Computed values

Compound, Space group, System, measured, Method, Remark, Result
HfZr2VSe8, C2/m, "sheet, 1 layer", -, PBE+D3(BJ), doubtful, electronic DOS in a window of about ±0.2 eV centered on the Fermi energy 0.441 states/eV per atom; maximum site-projected spin moment 1.215 μ_B
Ni2GeSi, Pmc21, "(010) surface, 11.2 Å film", -, DFT-PBE, -, electronic DOS in a window of about ±0.2 eV centered on the Fermi energy 0.498 states/eV per atom
Cd, Fm-3m, "(001) surface, 11.3 Å film", -, revPBE+D3(BJ), doubtful, electronic DOS in a window of about ±0.2 eV centered on the Fermi energy 0.431 states/eV per atom
NiCoSi4, R-3m, "(11-20) surface, 5.7 Å film", -, DFT-PBE, doubtful, electronic DOS in a window of about ±0.2 eV centered on the Fermi energy 0.588 states/eV per atom
NbMoS4, Pmma, "sheet, 2 layers", -, PBE+D3(BJ), -, electronic DOS in a window of about ±0.2 eV centered on the Fermi energy 0.505 states/eV per atom
ordered CrAs0.5Sb0.5, No. 31, "(100) surface plane, 3.6 Å film", -, DFT (LDA), -, electronic DOS in a window of about ±0.2 eV centered on the Fermi energy 0.545 states/eV per atom; DOS spin polarization near EF 23.21 %; maximum site-projected spin moment 3.161 μ_B
ordered Ta0.5Nb0.5C, No. 187, "(11-20) surface plane, 4.6 Å film", -, DFT-PBE, -, electronic DOS in a window of about ±0.2 eV centered on the Fermi energy 0.596 states/eV per atom
VHfN2, No. 59, -, -, DFT-r2SCAN, -, electronic DOS in a window of about ±0.2 eV centered on the Fermi energy 0.449 states/eV per atom
beta-Sn, I41/amd, "(110) surface, 10.5 Å film", -, DFT-PBE, -, electronic DOS in a window of about ±0.2 eV centered on the Fermi energy 0.551 states/eV per atom
Pd, Fm-3m, "(110) surface, 6.8 Å film", -, DFT (LDA), -, electronic DOS in a window of about ±0.2 eV centered on the Fermi energy 2.272 states/eV per atom
ordered Hf0.5Zr0.5C, No. 187, -, -, DFT (LDA), -, electronic DOS in a window of about ±0.2 eV centered on the Fermi energy 0.139 states/eV per atom
MnZnOTe, P3m1, -, -, DFT-PBE, -, electronic DOS in a window of about ±0.2 eV centered on the Fermi energy 0.074 states/eV per atom; DOS spin polarization near EF 53.86 %; maximum site-projected spin moment 4.434 μ_B
ScInN2, -, "(11-20) film, about 8 Å thick ({110} on the underlying cubic axes), with Sb for the outermost N", -, rev-vdW-DF2, -, electronic DOS in a window of about ±0.2 eV centered on the Fermi energy 0.331 states/eV per atom
rocksalt HfC, -, "(110) surface plane, 8.1 Å film", -, LDA (VWN), -, electronic DOS in a window of about ±0.2 eV centered on the Fermi energy 0.438 states/eV per atom
CoIr2, No. 71, "(100) surface plane, 4.0 Å film", -, DFT-PBEsol, -, electronic DOS in a window of about ±0.2 eV centered on the Fermi energy 1.662 states/eV per atom; DOS spin polarization near EF 7.16 %; maximum site-projected spin moment 1.708 μ_B
Al4CuRh, No. 97, "(100) surface plane, 5.9 Å film", -, DFT-PBE, doubtful, electronic DOS in a window of about ±0.2 eV centered on the Fermi energy 0.435 states/eV per atom
Au4Cr, No. 87, -, "ordered moment 3.2 μB (Au4X structure, for Cr, literature magnetic measurement)", RPBE, -, electronic DOS in a window of about ±0.2 eV centered on the Fermi energy 0.431 states/eV per atom; DOS spin polarization near EF 21.79 %; maximum site-projected spin moment 3.777 μ_B
SnCdPt2, No. 187, "(11-20) surface plane, 8.3 Å film", -, DFT (LDA), doubtful, electronic DOS in a window of about ±0.2 eV centered on the Fermi energy 0.333 states/eV per atom
IrMn3, No. 194, "(0001) surface plane, 7.9 Å film", -, DFT (LDA), doubtful, electronic DOS in a window of about ±0.2 eV centered on the Fermi energy 1.133 states/eV per atom
SnGeSi, No. 156, -, -, DFT-PBE, doubtful, electronic DOS in a window of about ±0.2 eV centered on the Fermi energy 0.031 states/eV per atom
TiNi, No. 11, -, -, DFT-PBEsol, -, electronic DOS in a window of about ±0.2 eV centered on the Fermi energy 0.712 states/eV per atom; Fermi velocity averaged over the Fermi surface 1.994 10⁵ m/s
Sn2Ni3Ag2, No. 8, "(010) surface plane, 6.0 Å film", -, DFT (LDA), -, electronic DOS in a window of about ±0.2 eV centered on the Fermi energy 0.738 states/eV per atom
SnMn3, No. 194, -, -, DFT-PBEsol, doubtful, electronic DOS in a window of about ±0.2 eV centered on the Fermi energy 0.961 states/eV per atom; DOS spin polarization near EF 17.75 %
ordered Zn0.5Cd0.5O, No. 123, "(110) surface plane, 4.6 Å film", -, DFT-PBE, doubtful, electronic DOS in a window of about ±0.2 eV centered on the Fermi energy 0.052 states/eV per atom